## rock-salt ScN [Fm-3m]
PET-OMat-S+D3(BJ) (machine-learned potential) results
atomic volume: 11.2 Å³ per atom
experiment: volume = 10.94 Å³/atom (diffraction)

## FeSi-type CoSi, -1.5% strain applied along the [110] axis
DFT (PBEsol) results
atomic volume: 10.5 Å³ per atom

## Sr2FeI6 [Fm-3m]
PET-MAD-S 1.6 (machine-learned potential) results
atomic volume: 34.8 Å³ per atom

## BaSrHf2O6 [#123], +0.8% strain applied along the [100] axis
AM05 results
atomic volume: 14.2 Å³ per atom

## TaW5 [Cmmm]
DFT (PBE) results
atomic volume: 16.4 Å³ per atom

## Cu2HfVO4 [#123]
DFT (PBEsol) results
atomic volume: 10.0 Å³ per atom

## LaMnPS [P4/nmm], at 12 GPa
MACE-MPA-0 (machine-learned potential) results
remark: doubtful: it relaxed to a cell whose proportions differ from the given one's by over 8%
atomic volume: 16.8 Å³ per atom

## Cd6S3SeTe2 [#156], +2% biaxial strain parallel to (11-20)
DFT (PBEsol) results
atomic volume: 28.4 Å³ per atom

## rhombohedral MoS2
PET-OMat-S+D3(BJ) (machine-learned potential) results
atomic volume: 17.5 Å³ per atom
experiment: volume = 17.73 Å³/atom (diffraction)

## In3Al2GaN6 [#157]
PET-OMat-S (machine-learned potential) results
atomic volume: 13.5 Å³ per atom

## TiCoNi2Al2 [#38]
DFT (PBE) results
atomic volume: 12.7 Å³ per atom

## Ga4AlP4As [#44], +1.6% biaxial strain parallel to (001)
GFN1-xTB (tight binding) results
atomic volume: 22.8 Å³ per atom

## Ru2Rh3CoAl6 [#47], -3% strain applied along the [001] axis
MACE-MPA-0 (machine-learned potential) results
atomic volume: 13.1 Å³ per atom

## wurtzite MgO
PET-MAD-S 1.6 (machine-learned potential) results
atomic volume: 11.8 Å³ per atom
experiment: MgO (Fm-3m): volume = 9.33 Å³/atom (298 K, diffraction)

## Sr2FeTaO6 [#123]
DFT (PBEsol) results
remark: doubtful
atomic volume: 12.3 Å³ per atom
experiment: Sr2FeTaO6 (P21/c): volume = 12.57 Å³/atom (diffraction)

## HfMo [#65]
MACE-MPA-0 (machine-learned potential) results
atomic volume: 18.4 Å³ per atom

## Ge8Se3Te5 [Cm], -1.5% biaxial strain in the (001) plane
DFT (PBEsol) results
atomic volume: 24.2 Å³ per atom

## V2NbN3 [#164]
DFT (PBEsol) results
atomic volume: 9.2 Å³ per atom

## Cd2AsI [#160]
PBE+D3(BJ) results
atomic volume: 33.0 Å³ per atom

## TmLi2In [#225]
PBE+U results
remark: doubtful: the cell isn't fully relaxed
atomic volume: 22.5 Å³ per atom

## HfZrSe2Te2 [#10], -1.2% strain applied along the [001] axis
rVV10 results
atomic volume: 28.7 Å³ per atom

## NaMg4Sc [#216], -1.2% strain applied along the [111] axis
DFT (PBEsol) results
atomic volume: 24.5 Å³ per atom

## CsLiNb2O6 [R32]
DFT (PBEsol) results
atomic volume: 13.0 Å³ per atom

## LuRu3Si2 [#191]
DFT (PBEsol) results
atomic volume: 15.5 Å³ per atom

## Ge2SnSe2Te [#44]
PET-MAD-S 1.6 (machine-learned potential) results
atomic volume: 26.5 Å³ per atom

## Ba2ScTaO6 [#225]
MACE-MPA-0 (machine-learned potential) results
atomic volume: 14.4 Å³ per atom

## fluorite-type CoSi2 [#225], external pressure of 12 GPa
DFT (PBE) results
atomic volume: 12.1 Å³ per atom
experiment: CoSi2 (Fm-3m) at ambient pressure: volume = 12.87 Å³/atom (diffraction)

## La3NbO7 [#63], +2% biaxial strain parallel to (001)
DFT (PBE) results
atomic volume: 15.6 Å³ per atom
experiment: unstrained La3NbO7 (Cmcm): volume = 15.01 Å³/atom (diffraction)

## Mn3Ga [#223]
r2SCAN meta-GGA results
remark: doubtful
atomic volume: 15.4 Å³ per atom

## TiSiO4 [#65]
DFT-LDA results
atomic volume: 8.9 Å³ per atom

## ordered Mg0.5Zn0.5O [#8], Cm-type order, 56% pairs of dissimilar atoms
WC results
atomic volume: 12.0 Å³ per atom

## MgS [#156], +2% biaxial strain parallel to (0001)
r2SCAN meta-GGA results
atomic volume: 23.2 Å³ per atom
experiment: unstrained MgS (Fm-3m): volume = 17.61 Å³/atom (diffraction)